Calculated properties

crystal & space group & case & theory & remark & result & measured \\
\hline
2H-SnS₂ & #164 & (0001)-plane biaxial strain: -0.8% & GW (G0W0 from PBE) & - & calculated band gap 2.1 eV & unstrained SnS2 (CdI2 type, P-3m1): band gap 2.21 eV (single crystal, 300 K, indirect, allowed transitions, optical absorption) \\
c-BN & - & (001)-plane biaxial strain: -0.8% & PBE & - & volume 6 Å³ per atom & unstrained BN (F-43m): volume 5.91 Å³/atom (diffraction) \\
wurtzite AlSb & - & - & r²SCAN & - & volume 29 Å³ per atom & AlSb (F-43m): volume 28.86 Å³/atom (diffraction) \\
Be₄I₅Br₃ & #1 & - & r2SCAN+D3(BJ) & - & hole mass (harmonic mean over directions) 2.949 m_e & - \\
WP & #187 & - & PBE & - & elastic constant C13 171.1 GPa; elastic constant C33 522.4 GPa; elastic constant C44 178.7 GPa; Poisson's ratio (Hill average) 0.251; longitudinal speed of sound in a polycrystal 5.958 km/s; transverse speed of sound in a polycrystal 3.433 km/s & - \\
3C-SiC & F-43m & - & PBEsol & - & energy relative to the Cm structure -850.5 meV/atom & - \\
Na₂Tl₂PBr & #99 & lattice parameters set to Cs₂Na₂PBr values & PBEsol & - & calculated smallest direct gap 0.436 eV & - \\
ScAlO3 & R3c & +1.2% uniaxial strain along [11-20] & rigid-ion Morse (force field) & - & volume 10 Å³ per atom & unstrained ScAlO3 (Pnma): volume 9.30 Å³/atom (293 K, diffraction) \\
chalcostibite CuSbS₂ & - & (001)-plane biaxial strain: -0.8% & PBE+D3(BJ) & - & calculated band gap 0.7 eV & CuSbS2 (Pnma): optical gap 1.5 eV (surface oxidised to antimony oxide, optical measurements) \\
cuprite (Cu₂O) & - & (111)-plane biaxial strain: +2% & PBE & - & energy relative to the unstrained cell 1.662 meV/atom; mean in-plane stress, positive in tension 1.130 GPa & - \\
Ba2BiTaO6 & R-3 & - & PBEsol & - & lattice constant a 6.088 Å; lattice constant c 14.65 Å; density 8.058 g/cm³; mean distance to the nearest neighbour 2.174 Å; longest distance from Ba to its first shell of neighbours 3.080 Å & - \\
NiCoSi₄ & #166 & under uniaxial strain of +4.5% in the [0001] direction & revTPSS & - & density of states within about 0.2 eV of the Fermi level 0.205 states/eV per atom & - \\
trigonal Te & - & - & PBEsol & doubtful: the gap is so narrow that the bands may be crossed or inverted & calculated smallest direct gap 0.155 eV & band gap 0.33 eV \\
AlInPAs & #160 & - & HSE06@PBE & - & calculated band gap 1.5 eV & - \\
Co₂Ta & #227 & - & r²SCAN & - & density of states at the Fermi level 0.688 states/eV per atom; spin polarisation near the Fermi level 33.98 %; largest spin moment on one atom 1.391 μB & - \\
NiSi & #194 & - & LDA & - & calculated band gap 0.0 eV & NiSi (Pnma): band gap 0 eV (a metal, no gap) \\
NaCl-type SmO & - & under 6 GPa & PBEsol & - & net magnetic moment 2.9 μB per atom & - \\
calcite-type NaNO₃ & - & (0001)-plane biaxial strain: +2.4% & GLLB-SC & - & calculated smallest direct gap 5.804 eV & - \\
Ni₃Pt & #221 & lattice parameters set to MnNi₃ values & PET-OMat-S (machine-learned potential) & - & lowest optical phonon at the zone centre (negative if imaginary) 176.7 cm⁻¹ & - \\
Mn₂Na₂AsP & #99 & - & MACE-MPA-0 (machine-learned potential) & not the ground state & bulk modulus 33 GPa & - \\
PbSiS₄ & #115 & lattice parameters set to GeSiS₄ values & GW (G0W0 from PBE) & - & calculated smallest direct gap 1.281 eV & - \\
TiCrTe2 & P-3m1 & - & r²SCAN & doubtful: it includes the strain energy of another functional's geometry & formation energy -0.5 eV per atom & - \\
MoNb₃S₇Se & #156 & (0001)-plane biaxial strain: +1.5% & r²SCAN & doubtful & density of states within about 0.4 eV of the Fermi level 0.526 states/eV per atom & - \\
FeB-type YNi & Pnma & at 5 GPa & PBEsol & - & lattice constant a 6.798 Å; lattice constant b 4.096 Å; lattice constant c 5.251 Å; density 6.704 g/cm³; mean distance to the nearest neighbour 2.638 Å; shortest distance from Y to its first shell of neighbours 2.776 Å & YNi (Pnma): a = 7.156, b = 4.124, c = 5.515 Å (diffraction, on the paper's own axes) \\
ZrSnO₃ & #160 & (0001)-plane biaxial strain: +1% & PBE+D3(BJ)-ATM & - & static dielectric constant 27 & - \\
Pd₄GeSi & #187 & - & CHGNet 0.3.0 (machine-learned potential) & - & volume 15 Å³ per atom & - \\
In3AlN4 & Pm & -3% biaxial strain in the (001) plane & LAK & - & mean electron effective mass 0.15 electron masses & - \\
Ti₃Sr₂BaO₉ & #164 & (0001)-plane biaxial strain: -0.5% & PBEsol & - & energy relative to the unstrained cell 0.847 meV/atom; mean in-plane stress, positive in tension -1.946 GPa & - \\
ZrSi2O6 & C222 & - & PBE & - & volume 17 Å³ per atom & - \\
cubic SrF₂ & - & - & WC & - & lowest optical phonon at the zone centre (negative if imaginary) 213.5 cm⁻¹ & - \\
AlB₃N₄ & #44 & - & GFN1-xTB (tight binding) & doubtful: it relaxed to a cell whose proportions differ from the given one's by over 8% & volume 12 Å³ per atom & - \\
B₃Sb₂As & #44 & (001)-plane biaxial strain: -1.5% & HSE06+D3(BJ) & - & calculated band gap 1.2 eV & - \\